Within HSEsol, monoclinic manganese tantalum selenide (MnTaSe3) (P2_1/m) (2 GPa) is found to have a theoretical band gap of 0.0 eV.

Co8Ag (I4/mmm) was studied in DFT (r2SCAN), where its net magnetic moment equals 1.7 μB/atom.

Within DFT (PBEsol), orthorhombic intermetallic Co4Ni (Immm) (+0.8% biaxial strain parallel to (100)) is found to have a density of states within about 0.2 eV of the Fermi level of 1.114 states/eV per atom, a spin polarisation near the Fermi level of -73.20 %, a largest spin moment on one atom of 1.635 μB, an energy relative to the unstrained cell of 1.843 meV/atom and a mean in-plane stress, positive in tension of 3.630 GPa.

Within PBEsol+SOC, monoclinic magnesium vanadium iodide (MgVI4) (C2/m) (↑↑ spin arrangement) is found to have a largest spin moment on one atom of 2.637 μB and a largest orbital moment on one atom, in size of 0.025 μB.

triclinic C6H12N2S4 (P-1) was studied in r2SCAN+rVV10, where its median energy of the optical transitions equals 4.438 eV.

Within hybrid DFT (HSE06), monoclinic intermetallic CuAg (P2_1/m) is found to have a transverse speed of sound in a polycrystal of 1.612 km/s and an elastic Debye temperature of 220.1 K.

monoclinic tantalum manganese sulfide (TaMn2S6) (C2/m) (FM spin arrangement) was studied in vdW-DF-cx (remark: doubtful: it includes the strain energy of another functional's geometry), where its formation energy equals -1.0 eV/atom.

MoSi2-type HfPd2 was studied in PET-OMat-S (machine-learned potential), where its formation energy equals -0.8 eV/atom.

Within PBEsol+U, V2MoO8 (Cmm2) (-0.75% uniaxial strain along [100]) is found to have a volume of 13 Å³/atom. In the lab, unstrained V2MoO8 (Cmm2) shows a volume of 13.18 Å³/atom (diffraction).

Y2Cu4As5 (I4/mmm) (+0.8% uniaxial strain along [110]) was studied in DFT (r2SCAN), where its mean transverse strain equals -0.256 %.

Within hybrid DFT (HSE06), rhombohedral cadmium gadolinium oxide (CdGd3O) (R-3m) (-1% uniaxial deformation along [0001]) is found to have a theoretical band gap of 0.0 eV.

orthorhombic manganese mercury sulfide (Mn3HgS4) (Pmm2) was studied in DFT (LDA) (remark: not the ground state), where its net magnetic moment equals 1.9 μB/atom.